First-principles data

| Crystal | Space group | Case | Functional | Remark | Result | observed |
|---|---|---|---|---|---|---|
| Cu5Ni | #123 | -0.5% uniaxial strain along [100] | DFT (PBEsol) | - | density of states within about 0.2 eV of the Fermi level 0.463 states/eV per atom; energy relative to the unstrained cell 0.154 meV/atom; uniaxial stress, positive in tension -0.870 GPa | - |
| TaLuLa2O7 | #65 | - | SevenNet-0+D3(BJ) (machine-learned potential) | without LO-TO splitting | highest zone-center phonon 716 cm-1 | - |
| TiWS3Se | #156 | - | DFT (PBE) | doubtful: it includes the strain energy of another functional's geometry | formation energy -0.89 eV/atom | - |
| Cs2InYBr6 | Fm-3m | on the lattice of Cs2NaYBr6 | MACE-MPA-0 (machine-learned potential) | - | lowest optical phonon at the zone centre (negative if imaginary) -45.03 cm⁻¹ | - |
| B1 zirconium(III) nitride | - | - | PET-OMAD-S (machine-learned potential) | - | volume 11.8 Å³/atom | volume 11.99 Å³/atom (diffraction) |
| CsGeI2Br | #47 | -0.8% biaxial strain in the (001) plane | DFT (PBEsol) | - | longest distance from I to its first shell of neighbours 2.994 Å; strain normal to the (001) plane 0.521 % | - |
| Al3ScC3 | #194 | +0.75% biaxial strain in the (0001) plane | DFT (r2SCAN) | - | energy relative to the unstrained cell 1.823 meV/atom; mean in-plane stress, positive in tension 3.430 GPa | - |
| Al7Cu4Ru | #47 | - | DFT (r2SCAN) | doubtful: it includes the strain energy of another functional's geometry | formation energy -0.14 eV/atom | - |
| potassium metaantimonate | #148 | +6.75% shear strain between [0001] and [11-20] | DFT (PBE) | - | calculated band gap 2.65 eV | - |
| PdIr3 | #221 | - | DFT (r2SCAN) | - | elastic constant C44 177.3 GPa; Poisson's ratio (Hill average) 0.300; longitudinal speed of sound in a polycrystal 5.152 km/s; transverse speed of sound in a polycrystal 2.752 km/s; elastic Debye temperature 376.7 K | - |
| CoRuBa2O6 | #156 | - | PBE+U | - | volume 13.6 Å³/atom | - |
| InGa4AlP6 | R3 | - | RPBE | - | hole mass (harmonic mean over directions) 0.296 m_e | - |
| MoTiCN | #156 | +0.5% uniaxial strain along [1-100] | CHGNet 0.3.0 (machine-learned potential) | - | volume 10.3 Å³/atom | - |
| diniobium pentoxide | #65 | +1.6% uniaxial strain along [100] | HSE06@PBE | - | calculated smallest direct gap 4.014 eV | unstrained Nb2O5 (orthorhombic T-phase, Pbam): band gap 3.42 eV (powder, UV-vis spectroscopy) |
| InB7N8 | #35 | - | rev-vdW-DF2 | - | lattice constant a 5.334 Å; lattice constant b 12.87 Å; lattice constant c 4.588 Å; density 3.191 g/cm³; mean distance to the nearest neighbour 1.497 Å; shortest distance from B to its first shell of neighbours 1.373 Å | - |
| barium selenate | #216 | on the lattice of BaSO4 | PBE0@PBE | - | calculated smallest direct gap 6.310 eV | - |
| nickel diantimonide | #58 | +1.6% biaxial strain in the (010) plane | DFT (r2SCAN) | - | calculated band gap 0.00 eV | - |
| NiIrGe2 | #31 | -2% biaxial strain in the (001) plane | DFT (PBEsol) | - | density of states within about 0.2 eV of the Fermi level 0.185 states/eV per atom; energy relative to the unstrained cell 10.57 meV/atom; mean in-plane stress, positive in tension -5.865 GPa | - |
| LuBa2Cu3O6 | P4/mmm | -2.4% biaxial strain in the (001) plane | PET-MAD-S 1.6 (machine-learned potential) | - | energy relative to the unstrained cell 16.61 meV/atom; mean in-plane stress, positive in tension -7.856 GPa | - |
| GeF2 | P212121 | +1% biaxial strain in the (100) plane | rev-vdW-DF2 | - | hole mass (harmonic mean over directions) 2.442 m_e; energy relative to the unstrained cell 0.024 meV/atom; mean in-plane stress, positive in tension 0.317 GPa | - |
| V4HfS5Se5 | #156 | at 4 GPa | vdW-DF-cx | - | density of states within about 0.4 eV of the Fermi level 0.624 states/eV per atom; spin polarisation near the Fermi level 5.35 %; largest spin moment on one atom 0.496 μB | - |
| GaInLi2O4 | #12 | - | HSEsol | - | calculated smallest direct gap 4.675 eV | - |
| Si2CSn | Pmm2 | at 6 GPa | DFT (PBEsol) | - | density of states within about 0.2 eV of the Fermi level 0.242 states/eV per atom; mean Fermi velocity 8.830 10⁵ m/s | - |
| MoW | #65 | -2% biaxial strain in the (100) plane | EAM (force field) | without LO-TO splitting | highest zone-center phonon 275 cm-1 | - |
| Cu2NaBr3 | #63 | - | MACE-MPA-0 (machine-learned potential) | - | volume 27.3 Å³/atom | - |
| Co3FeS8 | #148 | - | PBE+U | - | density of states within about 0.4 eV of the Fermi level 0.307 states/eV per atom; spin polarisation near the Fermi level 96.72 %; largest spin moment on one atom 1.926 μB | - |
| SnCu3Ni3Li | #38 | -1.6% biaxial strain in the (100) plane | DFT (LDA) | - | volume 11.5 Å³/atom | - |
| PbSiGe2 | #46 | C2 order | optB88-vdW | doubtful: it includes the strain energy of another functional's geometry | formation energy 0.26 eV/atom | - |
| calcite-type ScBO3 | R-3c | - | DFT (PBE) | - | electron effective mass 1.56 m_e | - |
| CoPt | Pm-3m | - | WC | - | formation energy 0.12 eV/atom | CoPt (P4/mmm): formation enthalpy -0.13 eV/atom (thermochemical compilation) |
| ZnCdSeTe | #25 | -2.4% biaxial strain in the (100) plane, other dimensions held | DFT (PBE) | - | mean distance to the nearest neighbour 2.571 Å; shortest distance from Zn to its first shell of neighbours 2.511 Å; longest distance from Zn to its first shell of neighbours 2.615 Å | - |
| Pb3Y | #221 | - | DFT (PBE) | - | volume 29.2 Å³/atom | volume 27.89 Å³/atom (diffraction) |